Experiment gives FePt (P4/mmm) at ambient pressure a net moment of 1.7 μB/atom. PBEsol+SOC gives L10 FePt in P4/mmm (at 2 GPa) a magnetic moment of 1.57 μB/atom. rSCAN predicts that vanadium disilicide in Fm-3m has a magnetic moment of 0.79 μB/atom. GGA-PBEsol gives Cs2RbFeF6 in I4/m a magnetic moment of 0.50 μB/atom. r2SCAN-L predicts that TiAu2Zn in P4/mmm has a magnetic moment of 0.27 μB/atom. WC predicts that MnFe8Ni3 in Pmmm has a magnetic moment of 2.05 μB/atom. AM05 predicts that W2Co3Cu in R-3m has a magnetic moment of 0.45 μB/atom. GGA-PBEsol gives HfZnMn in I4mm a magnetic moment of 0.00 μB/atom. BLYP gives MnRh2In4 in P4/mmm a magnetic moment of 0.00 μB/atom. GGA-PBEsol predicts that MnPbSb2O8 in Cmmm has a magnetic moment of 0.29 μB/atom. r²SCAN gives Y4Rh2Co2BC in I4/mmm ([001] axis strained uniaxially by -1%) a magnetic moment of 0.21 μB/atom. HSE gives Dy2CuGa in P4/mmm ([001] axis strained uniaxially by -2.25%) (remark: not the ground state) a magnetic moment of 2.60 μB/atom. PBEsol+SOC predicts that CsCrSe2 in R-3m has a magnetic moment of 0.75 μB/atom. GGA-PBEsol gives Fe7SnAl4 in P-3m1 a magnetic moment of 0.99 μB/atom. LDA predicts that MnPt2Sn in Fm-3m has a magnetic moment of 0.98 μB/atom. GGA-PBEsol gives FeCo3Pd3 in Imm2 (at 4 GPa) a magnetic moment of 1.28 μB/atom. rMS-RPBEl gives PtNi6Ge in P-6m2 (spins alternating (0001) planes) a magnetic moment of 0.38 μB/atom. WC predicts that BeMnS2 in I-42d has a magnetic moment of 0.00 μB/atom. LDA predicts that RuIrCo in P3m1 (pressure: 12 GPa) has a magnetic moment of 0.41 μB/atom. GGA-PBEsol predicts that potassium hexachlororuthenate(IV) in P-3m1 has a magnetic moment of 0.22 μB/atom. GGA-PBEsol predicts that V2Mn2FeAl in Cmcm (with the lattice vectors of Nb2Mn2FeAl) (remark: doubtful) has a magnetic moment of 0.45 μB/atom. HISS predicts that TaVW6S12Se4 in Imm2 has a magnetic moment of 0.08 μB/atom. LDA predicts that Co3Al2 in P4/mmm has a magnetic moment of 0.37 μB/atom. r²SCAN predicts that Bi3RuFe2O9 in C2/m has a magnetic moment of 0.74 μB/atom. MS-PBEl predicts that CuMg3O4 in R-3m has a magnetic moment of 0.12 μB/atom.